We ran DFT (r2SCAN) on an yttrium-on-lanthanum substitution (Y_La) (12-fold site) in La4O (#166) (1 of 28 replaced) and found that its electronic density of states near the Fermi level (within about 0.4 eV) is 1.055 states/eV per atom.
We ran DFT (LDA) on an indium-on-aluminum substitution (In_Al) (6-fold site) in Bi2Al4O9 (#55) (1 of 8 replaced) and found that its calculated width of the largest electronic gap close to EF is 2.959 eV and its calculated gap between the highest occupied and lowest unoccupied levels is 2.959 eV.
We ran OFR2 on RhCu4Zn5 (#123) (remark: doubtful: it includes the strain energy of another functional's geometry) and found that its formation enthalpy is -0.2 eV per atom.
We ran DFT-PBEsol on Zn3S2Se (110) (#36) (3.8 Å thin film) and found that its γ_surf is 0.4 J m-2.
We ran vdW-DF3-opt2 on CoNi2Al4 (100) (#12) (13.1 Å thin film) (remark: doubtful: it includes the strain energy of another functional's geometry) and found that its γ_surf is 1.7 J m-2.
When a chromium-on-iron substitution (Cr_Fe) in cubic BaFeO3 (1 of 7 replaced) is calculated with DFT-PBEsol, the electronic density of states near the Fermi level (within about 0.4 eV) is 0.260 states/eV per atom, the electron spin polarization in an energy window around EF is -35.25 %, the net magnetic moment of the simulation cell (spin only) is 21.25 μB and the largest local magnetic moment (spin contribution) is 3.084 μB.
When a vanadium-on-nickel substitution in CuAl2-type Ta2Ni (#140) (1 of 8 replaced) is calculated with hybrid DFT (HSE06), the electronic density of states near the Fermi level (within about 0.4 eV) is 0.668 states/eV per atom.
We ran r2SCAN+rVV10 on a neutral iron vacancy defect (v_Fe) in FePdNi (#107) (27-atom simulation cell) and found that its electronic density of states near the Fermi level (within about 0.4 eV) is 0.715 states/eV per atom, its electron spin polarization in an energy window around EF is -57.04 %, its net magnetic moment of the simulation cell (spin only) is 34.36 μB and its largest local magnetic moment (spin contribution) is 3.289 μB.
When BiTe2Br4 (#2) is calculated with HSE06+D3(BJ), the calculated width of the largest electronic gap close to EF is 1.460 eV and the calculated gap between the highest occupied and lowest unoccupied levels is 1.460 eV.
When Sr2Pt8Sb5P7 (#1) is calculated with DFT (r2SCAN), the alloy formation enthalpy from the C2/c parent compounds SrPt4Sb6 and SrPt4P6 is 74.30 meV/atom.
When CaAg2GaS4 (100) (#121) (10.2 Å thin film) is calculated with HISS, the vacuum work function is 6.9 eV.
We ran SevenNet-0 (machine-learned potential) on In substituting for Sn in SnGe3 (I-42d) (1 in 8) and found that its substitution energy is 0.1 eV.
When a neutral Al vacancy (site 3 of 4) in Al (P31m) (54-atom cell, from the pure elements) is calculated with mBEEF, the formation enthalpy is 0.6 eV.
When the (001) surface of AlSn4 (Ccce) (13.2 Å film) is calculated with DFT (LDA) (remark: doubtful), the electronic density of states near the Fermi level (within about 0.2 eV) is 0.492 states/eV per atom.
We ran AM05 on CaMg5Ag2 (100) (#71) (5.4 Å thin film) (remark: doubtful: it includes the strain energy of another functional's geometry) and found that its γ_surf is 0.9 J m-2.
We ran r2SCAN+rVV10 on Ag substituting for Mg in MgCdZnO3 (C2/m) (1 in 6) and found that its net magnetic moment of the simulation cell (spin only) is 1 μB and its largest local magnetic moment (spin contribution) is 0.430 μB.
We ran DFT (r2SCAN) on a neutral selenium vacancy defect (v_Se) in MgAg2TiSe4 (#82) (32-atom simulation cell) and found that its mean radial shift ⟨Δr⟩ of the defect's first neighbours (negative if inward) is -0.694 angstrom and its maximum host-atom displacement is 1.235 angstrom.
When Ag2ClBr (I-42d) is calculated with PET-OMAD-S (machine-learned potential), the bulk modulus B is 38 GPa.
We ran hybrid DFT (HSE06) on a neutral copper-on-germanium antisite (Cu_Ge) in Rh2CuGe (#225) (vs. pure elements, 32 atoms/cell) (remark: doubtful: it includes the strain energy of another functional's geometry) and found that its formation enthalpy is 2.3 eV.
When ZrSnS4 (Pmc21) is calculated with PET-OMAD-S+D3(BJ) (machine-learned potential), the bulk modulus B is 44 GPa.
We ran DFT (r2SCAN) on La3In2 (010) (#71) (7.4 Å thin film) and found that its mean nearest-neighbour (NN) spacing is 3.085 angstrom, its distance between the top and bottom atomic planes of the slab is 6.533 angstrom and its minimum nearest-neighbour distance is 2.933 angstrom.
We ran PET-OMAD-S (machine-learned potential) on a neutral silver self-interstitial (Ag_i) in AgPbSeF (#129) (vs. pure elements, 32 atoms/cell) and found that its formation enthalpy is 1.6 eV.
When hcp Au is calculated with SevenNet-0 (machine-learned potential), the atomic volume is 18 Å³/atom. When it is measured, the volume is 17.77 Å³/atom (diffraction).
When Fe2Co2Ge (0001) (#166) (12.4 Å thin film) is calculated with r2SCAN+rVV10, the magnetic moment is 1.7 μB/atom.